PET-MAD-S 1.6 (machine-learned potential) run on Au2MgSiS4 (Pmn21) finished: ΔEf = -0.66 eV/atom
r²SCAN run on In3Al3P2Sb4 (P3m1), in the unit cell of Ga3Al3P2Sb4 finished: lowest optical-branch frequency at the BZ center (negative for an imaginary mode) = 23.26 cm^-1
PBEsol run on scheelite-type LuVO4, biaxial ε∥ = +2.4%, (110) plane finished: calculated band gap = 2.44 eV; vs lab value: unstrained LuVO4 (I41/amd): band gap 3.79 eV (normal-incidence reflectance maximum)
r²SCAN run on CsNaMoCl6 (P312) finished: max. atomic spin moment ms = 1.520 μB
evGW0@r2SCAN run on PbH2CdO2Cl2 (P3m1) finished: calculated band gap = 4.03 eV
r²SCAN run on 4H-Ge, [11-20] axis strained uniaxially by -1.6% (remark: without LO-TO splitting) finished: ω_max(Γ) = 302 cm^-1; vs lab value: unstrained Ge (diamond type, Fd-3m): highest zone-centre phonon 301 cm⁻¹ (Raman scattering)
HSE06 run on Ti5In (P-62m) finished: bulk modulus K = 125 GPa
HSE06 run on Ni3AgAu2In6 (R-3), biaxial ε∥ = +3%, (0001) plane finished: volume = 20.7 Å³/atom
PBEsol run on MgTe (F-43m), biaxial ε∥ = +0.8%, (001) plane finished: E_strain = 0.417 meV per atom, average in-plane stress (tensile positive) = 0.258 GPa
MS2 run on Ga2Al2PAs3 (Fmm2) finished: volume = 22.3 Å³/atom
HSE06 run on V4SiTe8 (F-43m) finished: magnetic moment = 0.61 Bohr magnetons per atom
r²SCAN run on TaMoAu (Cmmm) finished: D_calc = 15.64 g/cc, mean NN distance = 2.750 Å, length of lattice vector a = 4.329 Å, length of lattice vector b = 13.71 Å, c = 3.392 Å, Ta–neighbour distance averaged over the 12 closest atoms = 2.911 Å
r2SCAN+rVV10 run on MnNi2O6 (P-31m) finished: D_calc = 5.001 g/cc, mean NN distance = 1.865 Å, length of lattice vector a = 4.839 Å, Ni–neighbour distance averaged over the 6 closest atoms = 1.863 Å
optB88-vdW run on BaMgSbH (P3m1) finished: hole effective mass (harmonic mean over directions) = 0.481 mₑ
PBEsol+U run on ZnTiF6 (Fm-3m) (remark: without LO-TO splitting) finished: ω_max(Γ) = 679 cm^-1
r2SCAN+rVV10 run on Ti6AlGaC2 (Fm-3m) (remark: doubtful: it includes the strain energy of another functional's geometry) finished: mixing enthalpy with respect to Pm-3m Ti3AlC and Pm-3m Ti3GaC = 0.623 meV per atom